According to PBE+U, BST50 (BaSrTi₂O₆) (space group No. 225) has an average volume per atom of 13.0 A^3/atom. According to HSE06@PBE, w-BN (space group P63mc) has a computed band-gap energy of 6.61 eV. In the lab, BN (phase not stated) shows a band gap of 6.4 eV (300 K, indirect). According to r²SCAN+D3(BJ), ordered Zr₀.₅Ti₀.₅I₄ (space group No. 5) (-1.5% biaxial strain in the (100) plane) has an average volume per atom of 38.4 A^3/atom. At the HSE06@PBE level, InGaS₃ (indium gallium sulfide) (space group No. 8) (+1.5% biaxial strain in the (010) plane) shows a computed band-gap energy of 1.76 eV. Experiment gives unstrained InGaS3 (P61) a band gap of 2.73 eV (imaging spectroscopic ellipsometry). At the PBE level, Ti₃PtSi₄ (titanium platinum silicide) (space group No. 6) (+0.5% uniaxial strain along [010]) shows a lattice parameter a of 4.954 angstrom, a lattice parameter b of 3.750 angstrom, a c-axis lattice parameter of 6.437 angstrom, a crystallographic density Dx of 6.264 g/cm³, an average nearest-neighbour interatomic distance of 2.483 angstrom and a d_min(Si–first shell) of 2.443 angstrom. At the LDA level, Mo₂PtCo intermetallic (space group No. 156) shows an average DOS within approximately ±0.2 eV of the Fermi level of 1.056 states/eV per atom, an average vF of 3.221 10⁵ m/s, a spin polarization near the Fermi level of -6.04 % and a max. atomic spin moment ms of 0.843 Bohr magnetons. At the PBE level, CuAl₅ intermetallic (space group No. 167) (on the lattice of MoAl5) shows an average DOS within approximately ±0.4 eV of the Fermi level of 0.415 states/eV per atom. At the PBEsol level, Pb₆S₃Se₂Te (space group No. 10) (-3% uniaxial strain along [100]) shows a strain energy Es of 4.428 meV/atom and a uniaxial stress (+ tensile, − compressive) of -1.627 GPa.